Calculated properties

1. rhombohedral InSbO₃ (R3m), at 1.5 GPa: DFT (PBEsol) (remark: without LO-TO splitting) highest Γ-point phonon frequency 675 cm^-1
2. orthorhombic MgZn₄S₃Te₂ (Imm2), +1% [100] uniaxial strain: r2SCAN meta-GGA mean atomic volume 23.8 Å^3/atom
3. hexagonal MgNiP (magnesium nickel phosphide) (P6̄m2): r2SCAN meta-GGA cell length a 3.729 Å, unit-cell edge length c 3.680 Å, mass density 4.270 g/cc, average nearest-neighbor distance 2.379 Å
4. cubic ordered Hf₀.₅Ti₀.₅Mn₂ (F4̄3m): RPA@PBEsol (remark: doubtful: it includes the strain energy of another functional's geometry) ΔH_f -0.25 eV per atom
5. monoclinic MgBe₃O₄ (magnesium beryllium oxide) (Cm): DFT-LDA electron effective mass m* 0.51 m0
6. Na2GeSeTe (P21/m): DFT (PBEsol) mean atomic volume 28.8 Å^3/atom
7. tetragonal intermetallic AgNi₂Sn (P4/mmm): DFT-LDA average DOS within approximately ±0.2 eV of the Fermi level 0.613 states/eV per atom, Fermi velocity averaged over the Fermi surface 3.852 10⁵ m/s
8. wurtzstannite Cu₂ZnSnSe₄: LAK (remark: doubtful: it includes the strain energy of another functional's geometry) ΔH_f -0.49 eV per atom; vs observed: Cu2ZnSnSe4 (I-4): formation enthalpy = -392 kJ/mol (calorimetry of direct synthesis from the elements)
9. orthorhombic intermetallic La₂Au₃Zn (Pmm2): vdW-DF-C09 (remark: doubtful: it includes the strain energy of another functional's geometry) ΔH_f -0.68 eV per atom
10. orthorhombic AgCuO₂ (silver copper oxide) (Pmmm): rMS-RPBEl calculated bandgap energy 0.00 eV
11. tetragonal LiCaBN₂ (I4̄m2): PET-OMAD-S (machine-learned potential) polycrystalline shear modulus in the Voigt-Reuss-Hill approximation 12.81 GPa, E_VRH 35.93 GPa, elastic stiffness constant C11 75.48 GPa, elastic stiffness constant C12 61.37 GPa, elastic stiffness constant C13 44.92 GPa, elastic stiffness constant C33 97.52 GPa
12. monoclinic Zr₂N₂O (C2/m): DFT (PBEsol) mean atomic volume 14.4 Å^3/atom
13. Mn5Sn (Cmmm): PET-OMat-S (machine-learned potential) incompressibility 109 GPa
14. trigonal KScS₂ (potassium scandium sulfide) (P3̄m1): HISS incompressibility 54 GPa
15. NbPtPd4 (P2/m): r2SCAN meta-GGA cell length a 3.938 Å, unit cell dimension b 3.976 Å, unit-cell edge length c 6.180 Å, mass density 12.92 g/cc, average nearest-neighbor distance 2.738 Å, mean interatomic distance between niobium and its 12 nearest neighbouring atoms 2.765 Å
16. Ru2Ir (P-6m2): DFT (PBEsol) lowest zone-center optical phonon frequency (negative if imaginary) 81.87 cm^-1
17. SrMgAl4 (P6/mmm), +1% uniaxial strain along [11-20]: HISS mean atomic volume 22.4 Å^3/atom
18. tetragonal KAuSe₂ (potassium gold selenide) (P4/mbm), ε_biax = -3% in the (100) plane, all other strains zero: DFT (PBEsol) (remark: doubtful) static ε_r 10.7
19. orthorhombic intermetallic CrNi₂ (Cmcm): HSE06 hybrid DFT average DOS within approximately ±0.2 eV of the Fermi level 0.458 states/eV per atom
20. trigonal RbLiZnF₆ (rubidium lithium zinc fluoride) (P312): HSE06 hybrid DFT (remark: doubtful: a missing or small moment may come from starting with too little spin, or none) calculated bandgap energy 0.00 eV
21. trigonal MgZn₂S₂Te (P3m1): r2SCAN meta-GGA mass density 4.078 g/cc, average nearest-neighbor distance 2.426 Å, cell length a 4.060 Å, unit-cell edge length c 9.894 Å, average Mg-site bond length (4 nearest neighbors) 2.460 Å
22. monoclinic Sr₄PbTe₃Se₂ (Cm): r2SCAN meta-GGA mean interatomic distance between selenium and its 6 nearest neighbouring atoms 3.203 Å, mean interatomic distance between tellurium and its 6 nearest neighbouring atoms 3.297 Å
23. hexagonal intermetallic Ca₃Al₄Cd₂ (P6̄2m): HISS (remark: doubtful) average DOS within approximately ±0.2 eV of the Fermi level 0.324 states/eV per atom
24. hexagonal Sc₂N (scandium nitride) (P6₃mc): r2SCAN meta-GGA lowest zone-center optical phonon frequency (negative if imaginary) 57.62 cm^-1